Calculated properties

compound & symmetry & case & method & remark & result & experiment \\
\hline
HfSnS₄ & P2/m & La substituting for Hf, +1.5% biaxial strain in the (100) plane ({0001} of the parent hexagonal lattice), 1 in 4 substituted & LDA & doubtful: it includes the strain energy of another functional's geometry & substitutional energy 0.57 eV & - \\
antimony selenoiodide (SbSeI) & Pnma & - & HSE06@PBE & - & computed widest gap in the density of states around E_F 1.955 eV; computed gap between the highest occupied and lowest unoccupied levels 1.955 eV & optical gap = 1.63 eV (optical absorption) \\
1T-HfS2 & P-3m1 & sheet, 3 layers & PBE+D3(BJ) & - & directional harmonic mean hole mass ⟨1/m_h*⟩⁻¹ 0.264 m₀ & - \\
LaPd2In & P63/mmc & Sr substituting for La, 1 in 8 & PBEsol & - & a-axis length 4.621 Å; cell length c 9.260 Å; avg. dopant–NN distance (8 neighbors) 3.137 Å; volume change per atom 0.287 % & - \\
MnCo & P-6m2 & (11-20)-oriented surface, slab thickness = 7.3 Å & PBEsol & doubtful & net spin moment 0.95 μB per atom & - \\
HfZrTiN3 & P3m1 & - & PET-MAD-S 1.6 (machine-learned potential) & - & bulk modulus K 221 GPa & - \\
VNbSe₄ & P-6m2 & Ge substituting for Nb, substituted fraction x = 1/4 & PBE & doubtful: it includes the strain energy of another functional's geometry & substitutional energy 3.67 eV & - \\
4H-germanium & P6₃/mmc & - & PBEsol & - & volume 23.0 Å3/atom & Ge (Fd-3m): volume = 22.64 Å³/atom (298 K, diffraction) \\
NbWS₄ & Pmma & 2D sheet, 1-layer slab & PBE+D3(BJ) & - & ⟨d_NN⟩ 2.422 Å; vertical height h between the lowest and highest atoms 3.149 Å; a-axis length 3.243 Å; lattice parameter b 5.629 Å & - \\
ordered HfSe₀.₂₅S₁.₇₅ & P3m1 & - & LAK & doubtful: it includes the strain energy of another functional's geometry & mixing energy relative to HfS₂ and HfSe₂ in the P-3m1 structure 1.161 meV per atom & - \\
HfSnSi₂O₈ & I-4 & - & PBE & doubtful: it includes the strain energy of another functional's geometry & ΔE_f -2.57 eV per atom & - \\
sodium bismuth sulfide (NaBiS₂) & R-3m & (11-20)-oriented surface, slab thickness = 4.1 Å & r2SCAN & - & electron affinity (EA) 2.43 eV & - \\
BiSbI6 & - & sheet & r2SCAN & - & mean 2D Young's modulus 12.57 N/m & - \\
InCu₃O₂ & R-3m & - & PBEsol & - & volume 15.4 Å3/atom & - \\
In2Ga5As7 & P1 & neutral Ga vacancy (site 3 of 5), 28-atom cell & PBE & - & average nearest-neighbor outward relaxation at the defect site -0.218 Å; displacement d_max of the most displaced host atom 0.276 Å & - \\
Ni₃In₂Bi₂ & C2/m & (110)-oriented surface, slab thickness = 7.9 Å & r2SCAN & - & mean density of states in a window of roughly ±0.2 eV centred on E_F 0.505 states/eV per atom & - \\
AlZr & P-6m2 & (11-20)-oriented surface, slab thickness = 6.1 Å & vdW-DF & doubtful: it includes the strain energy of another functional's geometry & surface formation energy 1.25 J/m² & - \\
CuNi₃Sn₂ & Immm & (001)-oriented surface, slab thickness = 19.1 Å & PBEsol & - & WF 4.38 eV & - \\
chalcopyrite magnesium silicon nitride & I-42d & (110)-oriented surface, slab thickness = 6.5 Å & HSE06@PBE & - & computed smallest direct gap 3.891 eV & MgSiN2 (Pna21): smallest direct gap = 6.35 eV (film, optical transmittance) \\
LaSi₂TaO₈ & I-4m2 & - & MACE-MPA-0 (machine-learned potential) & - & elastic stiffness coefficient c44 54.83 GPa & - \\
γ-Cu₅Zn₈ & - & neutral antisite Cu on the Zn sublattice (11-fold site), 26-atom supercell & PBE & doubtful: the average over energy may be far from the value at the Fermi level itself, and can even change the other way & mean density of states in a window of roughly ±0.4 eV centred on E_F 0.237 states/eV per atom & - \\
WMoSTe₃ & Pmc2₁ & 2D sheet, layer count 2 & rev-vdW-DF2 & - & computed band gap E_g 0.64 eV & - \\
IrPt & P4/mmm & - & PET-OMAD-S (machine-learned potential) & - & enthalpy of mixing ΔH_mix with respect to pure Fm-3m platinum and Fm-3m iridium 89.18 meV per atom & - \\
orthorhombic vanadium(V) oxide & Pmmn & (010)-oriented surface, slab thickness = 5.8 Å & PW91 & doubtful: it includes the strain energy of another functional's geometry & surface formation energy 0.59 J/m² & - \\
TaNbS2Se2 & Cm & sheet, 1 layer & PBE+D3(BJ) & - & mean density of states in a window of roughly ±0.2 eV centred on E_F 0.714 states/eV per atom & - \\
ordered Ge₁.₅Si₁.₅N₄ & C2 & neutral N vacancy (site 3 of 4), 28-atom supercell & TPSS & doubtful & net spin magnetisation per cell 1 μ_B & - \\
WSiC₂ & P6₃mc & - & SevenNet-l3i5 (machine-learned potential) & - & ΔE_f 0.22 eV per atom & - \\
Nb₂VCN₂ & I4/mmm & (110)-oriented surface, slab thickness = 8.6 Å & r2SCAN & - & WF 3.27 eV & - \\
SnGe₄Si & P3m1 & (11-20)-oriented surface, 4.1 Å slab, dangling bonds saturated with H & rev-vdW-DF2 & - & electron affinity (EA) 3.43 eV & - \\
ordered In₀.₅Ga₀.₅S & P6₃mc & 2D sheet, layer count 2 & r2SCAN & doubtful & electron affinity (EA) 4.06 eV & - \\
ordered In₀.₅Al₀.₅P & P-4m2 & Si substituting for Al, substituted fraction x = 1/8 & r2SCAN & - & computed widest gap in the density of states around E_F 1.369 eV; computed gap between the highest occupied and lowest unoccupied levels 0.000 eV & In0.5Al0.5P (zincblende random alloy, F-43m): smallest direct gap = 2.6 eV (film, low-temperature optical absorption) \\
tetragonal zirconium dioxide & - & (100)-oriented surface, slab thickness = 8.9 Å & PBE & doubtful: it includes the strain energy of another functional's geometry & surface formation energy 1.29 J/m² & ZrO2 (tetragonal, P42/nmc): mean surface energy = 0.9 J/m² (powder, nanostructure, surface enthalpy, nanocrystalline, area from XRD crystallite size, oxide melt solution calorimetry) \\